Calculated properties

PBEsol predicts that intermetallic Ni5Co2Sn (I4/mmm) (external pressure of 5 GPa) has an a-axis length of 3.552 Å, a c lattice constant of 14.18 Å, a density of 9.841 g/cm3, an avg. NN distance r_NN of 2.434 Å, a shortest Sn–neighbor distance in the first coordination shell of 2.512 Å and a largest Sn–ligand distance in the first coordination shell of 2.604 Å.
r2SCAN+D3(BJ) predicts that C24H12B2N4S4 (P-1) (external pressure of 2 GPa) has an a-axis length of 7.578 Å, a lattice parameter b of 7.972 Å, a c lattice constant of 9.236 Å, a density of 1.694 g/cm3, an avg. NN distance r_NN of 1.230 Å and a shortest C–neighbor distance in the first coordination shell of 1.078 Å. As measured, C24H12B2N4S4 (P-1) has a = 7.862, b = 8.386, c = 9.745 Å (173 K, X-ray diffraction, on the paper's own axes).